First-principles data

r²SCAN predicts that HfNiO₃ [R3c] (on the lattice of NiTiO3) has a maximum local spin moment of 1.560 μB.
rev-vdW-DF2 gives Mn4SeTe3 [P4mm] (+1% biaxial strain in the (001) plane) a maximum local spin moment of 3.607 μB, a strain energy per atom of 0.666 meV atom⁻¹ and a mean in-plane stress σ∥ (positive = tensile) of 0.491 GPa.
PBEsol predicts that Al₂FeLa₃O₉ [P4/mmm] (-3% biaxial strain in the (001) plane, other dimensions held) (remark: doubtful) has a maximum local spin moment of 1.971 μB and a strain energy per atom of 34.62 meV atom⁻¹.
LDA gives CrNaS₂ [R3̄m] (on the lattice of NaCrSe2) a maximum local spin moment of 3.198 μB. In experiments on unstrained CrNaS2 (O3-type layered, rhombohedral, R-3m), the ordered moment is 3 μB (for Cr, quoted experimental value).
HSE06 predicts that FeGa2Te4 [P-42m] has a maximum local spin moment of 3.469 μB.
PBE gives AlCo₄Mn₂₄ [I4̄3m] a maximum local spin moment of 1.030 μB.
HSE06 predicts that AlF₇Na₂Ni weberite has a maximum local spin moment of 1.759 μB. Measurements on AlF7Na2Ni (phase not stated) find an ordered moment of 1.1 μB (for Ni, 4.2 K, neutron diffraction).
rVV10+U predicts that Bi₂FeO₆Ti [Amm2] (-4.5% biaxial strain in the (001) plane) has a maximum local spin moment of 3.739 μB.